DFT-r2SCAN gives InGaNSb (space group Pmm2) a volume of 21.0 Å³/atom.

DFT-PBEsol predicts that sudburyite (PdSb) (space group P63/mmc) has a volume of 20.1 Å³/atom. In experiments on it, the volume is 20.10 Å³/atom (diffraction).

SevenNet-0 (machine-learned potential) gives ZnIn$_2$O$_4$ (space group Pnma) a volume of 13.5 Å³/atom.

PET-OMat-S (machine-learned potential) gives wurtzite CdS (space group P63mc) (-1.6% biaxial strain in the (0001) plane) a volume of 25.7 Å³/atom. As measured, unstrained CdS (P63mc) has a volume of 25.12 Å³/atom (diffraction).

DFT-PBE predicts that AsAlNP (space group R3m) has a volume of 16.9 Å³/atom.

SevenNet-0 (machine-learned potential) predicts that KLiS$_2$ (space group P6$_3$/mmc) has a volume of 24.1 Å³/atom.

DFT-PBE predicts that B2 RuAl has a volume of 13.6 Å³/atom. In the lab, it shows a volume of 13.39 Å³/atom (diffraction).

DFT-PBE gives CsCuO (space group Cmcm) a volume of 27.9 Å³/atom. When it is measured, the volume is 25.60 Å³/atom (diffraction).

PET-OMat-S (machine-learned potential) predicts that CoPdTe4 (space group P2/m) (-2.4% biaxial strain in the (001) plane) has a volume of 23.6 Å³/atom.

DFT-PBE gives YCo$_4$P$_{12}$ (space group Im$\bar{3}$) a volume of 13.9 Å³/atom.

PBE+D3(BJ) predicts that WReS$_3$Te (space group P3m1) has a volume of 19.0 Å³/atom.

DFT-PBEsol gives CsCl-type LiAu (space group Pm$\bar{3}$m) a volume of 14.7 Å³/atom.

DFT-PBEsol gives Pd (space group Fm$\bar{3}$m) (at p = 2.5 GPa) a volume of 14.3 Å³/atom. Experimentally, Pd (Fm-3m) at ambient pressure has a volume of 14.71 Å³/atom (diffraction).

DFT-PBE predicts that KBiHf$_2$O$_6$ (space group Pmm2) (uniaxial strain ε = +3% along [010]) has a volume of 14.6 Å³/atom.

DFT-PBEsol gives delta-TaN (space group Fm-3m) a volume of 10.5 Å³/atom. In the lab, TaN (P6/mmm) shows a volume of 11.28 Å³/atom (diffraction).

SevenNet-0 (machine-learned potential) predicts that C (space group Fd$\bar{3}$m) (uniaxial strain ε = -0.5% along [110]) has a volume of 5.7 Å³/atom. As measured, unstrained C (Fd-3m) has a volume of 5.67 Å³/atom (diffraction).